Within DFT (LDA), RhNiCu2 (Pmm2) is found to have an electronic DOS in a window of about ±0.2 eV centered on the Fermi energy of 1.300 states/eV per atom, an average Fermi velocity of 2.138 10⁵ m/s and a highest spin moment of any atom of 0.000 Bohr magnetons. Measurements on LaTaO4 (Cmc21) find a volume of 13.70 Å³/atom (diffraction). tetragonal lanthanum orthotantalate (LaTaO₄) (I4₁/amd) was studied in DFT-HSE06, where its volume per atom equals 16.5 Å^3/atom. Within rev-vdW-DF2, hexagonal AlRbPH (P6₃mc) (+1.5% isotropic strain within the (0001) plane) is found to have a strain energy per atom of 3.171 meV atom⁻¹ and an average in-plane stress (tensile positive) of 1.518 GPa. rhombohedral CdB₂SiO₆ (R3̄) was studied in DFT (LDA), where its harmonic mean of the directional hole effective masses equals 1.656 mₑ. AcAgOSe (P4/nmm) (+1.5% biaxial strain in the (110) plane, other dimensions held) was studied in r2SCAN+D3(BJ), where its ε(0) equals 20.4. Within DFT-HSE06, rhombohedral Ga₂Ag₆Ca₃Sr (R3m) is found to have a volume per atom of 22.7 Å^3/atom. trigonal AlGa₃PAs₃ (P3m1) was studied in DFT-r2SCAN, where its volume per atom equals 22.1 Å^3/atom. Within DFT-r2SCAN, Heusler GaCo₂Hf (-2% uniaxial strain parallel to [111]) is found to have a frequency of the lowest Γ-point optical mode (negative values denote imaginary frequencies) of 189.5 cm⁻¹. Experimentally, BaWO4 (scheelite, I41/a) at ambient pressure has a highest zone-centre phonon of 926 cm⁻¹ (single crystal, 300 K, Raman scattering). tetragonal barium tungsten oxide (under 3 GPa) was studied in DFT-PBEsol (remark: without LO-TO splitting), where its highest-frequency Γ mode without LO–TO splitting equals 928 cm⁻¹. Within SG4, monoclinic Sn₅C₄Ge (Cm) is found to have an electronic DOS in a window of about ±0.2 eV centered on the Fermi energy of 0.079 states/eV per atom. Within HISS+SOC, CaPbSO6 (P312) is found to have a calculated energy band gap of 4.44 eV. Within DFT-r2SCAN, CaScCuTe3 (P21/m) is found to have a Ca-site bond length averaged over the 10 nearest neighbours of 3.382 Å. Within DFT-PBEsol, triclinic AlPTe₃Se (P1) is found to have a formation energy of -0.10 eV per atom. Within DFT-PBEsol, monoclinic Pb₅GeTe₆ (C2/m) (remark: without LO-TO splitting) is found to have a highest-frequency Γ mode without LO–TO splitting of 111 cm⁻¹. trigonal Al₃In₅P₅As₃ (P3m1) was studied in DFT-HSE06, where its calculated direct band gap equals 1.462 eV. Within DFT-r2SCAN, triclinic AlGaCu₂OSe₃ (P1) is found to have a calculated direct band gap of 0.441 eV. tetragonal NiZnHf (I4mm) was studied in DFT-PBEsol, where its formation energy equals -0.29 eV per atom. As measured, unstrained Ni3Mn (Pm-3m) has a volume of 11.60 Å³/atom (diffraction). Within DFT-PBEsol, L12 Ni₃Mn (Pm3̄m) (-0.8% isotropic strain within the (001) plane) is found to have a volume per atom of 10.7 Å^3/atom. TaPt (Pmma) was studied in DFT-PBEsol, where its volume per atom equals 15.9 Å^3/atom. orthorhombic ZnHg₃STe₃ (Amm2) was studied in DFT (LDA), where its calculated energy band gap equals 0.00 eV. orthorhombic Zr₂Lu₃YP₆ (Amm2) (-1.5% isotropic strain within the (010) plane) was studied in DFT-r2SCAN, where its longest Lu–neighbour distance in the first coordination sphere equals 2.739 Å and its lattice strain Δd/d_0 of the (010) planes equals 0.355 %. Within DFT-r2SCAN, orthorhombic Sn₃SiGe₄ (Pmm2) (under 6 GPa) (remark: without LO-TO splitting) is found to have a highest-frequency Γ mode without LO–TO splitting of 384 cm⁻¹. rhombohedral NaBrCl₂ (R3̄m) was studied in DFT-PBEsol (remark: without LO-TO splitting), where its highest-frequency Γ mode without LO–TO splitting equals 276 cm⁻¹. orthorhombic HfGeSi₂O₈ (Immm) was studied in DFT-HSE06, where its m_e* equals 0.40 mₑ.